Simulation summary

Formula, Space group, Method, Remark, Result, measured
CaEr2Fe4Ge4, "Immm, no. 71", r²SCAN, 4f moments left out, largest atomic moment 2.74 μB; magnetisation 0.00 T; size of the spin polarisation at Fermi level 0.00 %; lead of parallel spins over the best other order -99 meV per magnetic atom, -
GdBi4O8, "Cm, no. 8", r²SCAN, the magnetic order is undecided, largest atomic moment 6.86 μB; magnetisation 0.00 T; size of the spin polarisation at Fermi level 0.00 %; lead of parallel spins over the best other order -3 meV per magnetic atom, -
MgMnTe2, "P-4m2, no. 115", r²SCAN, -, largest atomic moment 4.39 μB; magnetisation 0.00 T; lead of parallel spins over the best other order -53 meV per magnetic atom, -
Cu2Ti3O8, "C2/m, no. 12", r2SCAN+U, -, largest atomic moment 0.71 μB; magnetisation 0.00 T; lead of parallel spins over the best other order -5 meV per magnetic atom, -
Tm2MgC, "R-3m, no. 166", r²SCAN, 4f moments left out; the magnetic order is undecided, largest atomic moment 0.06 μB; magnetisation 0.08 T; size of the spin polarisation at Fermi level 0.00 %, -
Mn2Fe3Ge, "I4_1/amd, no. 141", r²SCAN, -, largest atomic moment 3.33 μB; magnetisation 2.21 T; size of the spin polarisation at Fermi level 12 %; lead of parallel spins over the best other order 58 meV per magnetic atom, -
Zr3C2H, "P-3m1, no. 164", r²SCAN, the magnetic order is undecided, largest atomic moment 0.09 μB; magnetisation 0.09 T; size of the spin polarisation at Fermi level 50 %, -
CaGdAl4, F-43m, r²SCAN, -, largest atomic moment 7.35 μB; magnetisation 0.00 T; size of the spin polarisation at Fermi level 0.00 %; lead of parallel spins over the best other order -19 meV per magnetic atom, -
MgTi2O4, "P4_1, no. 76", r2SCAN+U, -, largest atomic moment 0.67 μB; magnetisation 0.00 T; lead of parallel spins over the best other order -3 meV per magnetic atom, -
TiCrAs, "P-62m, no. 189", r²SCAN, -, largest atomic moment 2.55 μB; magnetisation 0.55 T; size of the spin polarisation at Fermi level 51 %; lead of parallel spins over the best other order 90 meV per magnetic atom, -
Co3O2(BO3) ludwigite, -, r2SCAN+U, -, largest atomic moment 2.57 μB; magnetisation 0.42 T; lead of parallel spins over the best other order -18 meV per magnetic atom, "ordered moment 3.8 μB (for Co, the largest of four cobalt sites, at a low temperature, by neutron diffraction)"
CaLaMnTaO6, "Pc, no. 7", r2SCAN+U, -, largest atomic moment 4.21 μB; magnetisation 0.00 T; lead of parallel spins over the best other order -5 meV per magnetic atom, -
Mn5SiC, Cmcm, r²SCAN, -, largest atomic moment 3.68 μB; magnetisation 0.80 T; size of the spin polarisation at Fermi level 24 %; lead of parallel spins over the best other order -121 meV per magnetic atom, "Mn5SiC (Cmc21): ordered moment 2.42 μB (for Mn, the largest of six sites, at 4 K, by neutron diffraction, on a powder), net moment 0.3 μB/atom (at 3 K, by magnetisation measurements, on a powder)"
Ca(O2)2, I4/mcm, r2SCAN+U+rVV10, -, largest atomic moment 0.28 μB; magnetisation 0.00 T; lead of parallel spins over the best other order -17.7 meV per magnetic atom, -
BiTi8O7, "Cmmm, no. 65", r²SCAN, the magnetic order is undecided, largest atomic moment 0.33 μB; magnetisation 0.00 T; size of the spin polarisation at Fermi level 0.00 %; lead of parallel spins over the best other order -1 meV per magnetic atom, -
O'3-NaNiO2, C2/m, HSE, -, largest atomic moment 0.88 μB; magnetisation 0.00 T; lead of parallel spins over the best other order -1 meV per magnetic atom, "ordered moment 1 μB (monoclinic Jahn-Teller distorted layered structure, powder, for Ni, neutron diffraction)"
CuRu2V3O12, "P-1, no. 2", r2SCAN+U, the magnetic order is undecided, largest atomic moment 0.87 μB; magnetisation 0.20 T; size of the spin polarisation at Fermi level 100 %; lead of parallel spins over the best other order 2 meV per magnetic atom, -
ScZrSn, "P6_3/mmc, no. 194", r²SCAN, the magnetic order is undecided, largest atomic moment 0.29 μB; magnetisation 0.11 T; size of the spin polarisation at Fermi level 28 %; lead of parallel spins over the best other order 1 meV per magnetic atom, -
hexagonal FeSn, -, r²SCAN, -, largest atomic moment 2.60 μB; magnetisation 0.76 T; size of the spin polarisation at Fermi level 7 %; lead of parallel spins over the best other order 12 meV per magnetic atom, "ordered moment 1.55 μB (for Fe, 4.2 K)"
Sc6Zr2O, P-3m1, r²SCAN, -, largest atomic moment 0.89 μB; magnetisation 0.00 T; size of the spin polarisation at Fermi level 0.00 %, -
NiTi4S8, "C2/m, no. 12", r²SCAN, -, largest atomic moment 0.98 μB; magnetisation 0.00 T; size of the spin polarisation at Fermi level 0.00 %; lead of parallel spins over the best other order -7 meV per magnetic atom, -
Ca2GdRuO6, "P2_1/c, no. 14", r²SCAN, -, largest atomic moment 6.81 μB; magnetisation 0.00 T; lead of parallel spins over the best other order -28 meV per magnetic atom, -
Ca4MnO5, "I4/m, no. 87", r2SCAN+U, -, largest atomic moment 4.33 μB; magnetisation 0.00 T; lead of parallel spins over the best other order -10 meV per magnetic atom, -
CuAu-type NiPt, -, OFR2, -, largest atomic moment 0.77 μB; magnetisation 0.48 T; size of the spin polarisation at Fermi level 57 %; lead of parallel spins over the best other order 31 meV per magnetic atom, "Ni0.5Pt0.5 (alloy, Fm-3m): ordered moment 0.28 μB (for Ni, magnetic diffuse neutron scattering); NiPt (disordered, Fm-3m): saturation moment per atom 0.25 μB (disordered, vibrating sample magnetometer)"
UOsGa3, Pnma, r²SCAN, -, largest atomic moment 2.26 μB; magnetisation 0.00 T; size of the spin polarisation at Fermi level 0.00 %; lead of parallel spins over the best other order -45 meV per magnetic atom, -
Mn3Co4Si, "R-3m, no. 166", r²SCAN, -, largest atomic moment 3.12 μB; magnetisation 1.70 T; size of the spin polarisation at Fermi level 100 %; lead of parallel spins over the best other order 23 meV per magnetic atom, -
Th4C3, "R-3m, no. 166", r2SCAN+rVV10, -, largest atomic moment 0.04 μB; size of the spin polarisation at Fermi level 17 %, -
Ti2VO4, "Fdd2, no. 43", r2SCAN+U, -, largest atomic moment 2.00 μB; magnetisation 0.16 T, -
Sr5Ti5O13, P-1, r²SCAN, -, largest atomic moment 0.38 μB; magnetisation 0.16 T; size of the spin polarisation at Fermi level 97 %; lead of parallel spins over the best other order 16 meV per magnetic atom, -
ErNi5H6, P3m1, r²SCAN, 4f moments left out; the magnetic order is undecided, largest atomic moment 0.22 μB; magnetisation 0.09 T; size of the spin polarisation at Fermi level 2 %; lead of parallel spins over the best other order 1 meV per magnetic atom, -
Co13Ga3, "Amm2, no. 38", r²SCAN, -, largest atomic moment 1.89 μB; magnetisation 1.38 T; size of the spin polarisation at Fermi level 35 %; lead of parallel spins over the best other order 71 meV per magnetic atom, -
ZrNbBe2, "Amm2, no. 38", r²SCAN, -, largest atomic moment 0.33 μB; magnetisation 0.00 T; size of the spin polarisation at Fermi level 0.00 %; lead of parallel spins over the best other order -6 meV per magnetic atom, -